[HSE06] Ga₅AsSb₄ (I4̄), ε_biax = +1.5% in the (110) plane, all other strains zero: calculated band-gap energy = 0.49 eV; vs measured: unstrained GaAs0.2Sb0.8 (alloy, F-43m): band gap = 0.68 eV (polycrystal, 300 K, optical)
[mBJ] YVO₄ (I4₁/amd): calculated band-gap energy = 3.71 eV; vs measured: band gap = 3.8 eV
[HSE06+D3(BJ)] C12H16NiO2Se8 (P-1) (remark: doubtful: it relaxed to a cell whose proportions differ from the given one's by over 8%): calculated band-gap energy = 0.89 eV
[evGW0@PBEsol] ZrGeSi2O8 (Pm): calculated band-gap energy = 3.87 eV
[GLLB-SC] chalcopyrite CuAlTe₂: calculated band-gap energy = 2.43 eV; vs measured: band gap = 2.06 eV (chalcopyrite, 300 K)
[HISS] Mo3Nb7 (C2/m), on the lattice of Ta3Nb7: calculated band-gap energy = 0.00 eV
[HISS] Rb2NiCl5 (I4mm): calculated band-gap energy = 2.08 eV
[HSE06+D3(BJ)] CSe₂ (Pbcn): calculated band-gap energy = 2.84 eV
[PBE0@PBE] HfSi₂O₆ (C222): calculated band-gap energy = 7.48 eV
[vdW-DF-cx] Hf4GaC2Te (P-6m2): calculated band-gap energy = 0.00 eV
[r2SCAN] SiSb₄S₇ (P3̄m1): calculated band-gap energy = 0.41 eV
[HSE06+D3(BJ)] AsO₂ (Pmna), pressure: 6 GPa: calculated band-gap energy = 0.00 eV
[M06-2X] C₆H₈Br₂N₂Ni (P2/c), in the unit cell of C₆H₈Cl₂N₂Ni: calculated band-gap energy = 7.14 eV
[PBEsol] Ca₂TeSe (P4/mmm) (remark: doubtful: the gap is so narrow that the bands may be crossed or inverted): calculated band-gap energy = 0.04 eV
[PBE0] Sr₂SnO₄ (P2₁/c), uniaxial [010] strain of -0.8%: calculated band-gap energy = 4.82 eV; vs measured: unstrained Sr2SnO4 (Cmce): optical gap = 4.6 eV (roughly, at an unstated temperature, by optical absorption)
[rSCAN] SrPb₃Ti₄O₁₂ (Amm2): calculated band-gap energy = 2.15 eV
[HSE06] CdSe (R3m): calculated band-gap energy = 1.54 eV; vs measured: CdSe (phase not stated): band gap = 1.74 eV (bulk material)
[PBEsol] ZrNi₆Zn (P6̄m2): calculated band-gap energy = 0.00 eV
[GW (G0W0@r2SCAN)] Ba₄Zr₃Se₁₀ (I4/mmm): calculated band-gap energy = 0.67 eV
[r2SCAN] Ti₂MnIr₂PdIn₂ (P4̄m2): calculated band-gap energy = 0.00 eV
[HSE06] LaIrFeB₂ (I4̄m2): calculated band-gap energy = 0.00 eV
[PBEsol] Fe₂Si (P3̄m1), (0001)-plane biaxial strain: +0.5%: calculated band-gap energy = 0.00 eV
[r2SCAN] Zn₂Si (Fm3̄m): calculated band-gap energy = 0.00 eV
[N12-SX] CdSnCl6 (P312): calculated band-gap energy = 2.80 eV